{"formula": "TiMo2S6", "sg": "C2/m", "case": "on the lattice of Hf2TiS6", "xc": "rev-vdW-DF2", "average nearest-neighbor distance [Å]": 2.442, "mean bond length between the Mo site and its 6 nearest neighbours [Å]": 2.501}
{"formula": "CaMn3Ir4O12", "sg": "Im-3", "xc": "PBE+U", "magnetization M [Bohr magnetons per atom]": 0.55}
{"formula": "Sn2OF2", "sg": "C2/m", "case": "-0.8% biaxial strain in the (100) plane", "xc": "rev-vdW-DF2", "remark": "doubtful: the cell may not be fully relaxed", "ΔE vs. the undeformed cell [meV atom⁻¹]": 0.611, "avg. in-plane stress (+ = tension) [GPa]": -0.361}
{"formula": "HfO2", "sg": "P42/nmc", "experimental value": "HfO2 (monoclinic, P21/c): smallest direct gap 5.61 eV (powder, 300 K, diffuse reflectance)", "xc": "GW (G0W0@PBE)", "calculated Eg (direct) [eV]": 6.210}